How well do first-principles methods describe HfMnP (Pnma)?

Net moment
- calculated, r2SCAN meta-GGA: 0.69 μB/atom
- calculated, revTPSS: 0.64 μB/atom
- calculated, DFT (PBE): 0.63 μB/atom
- experiment: 0.6667 μB (saturation moment per atom, orthorhombic TiNiSi-type, 2 K, magnetometry)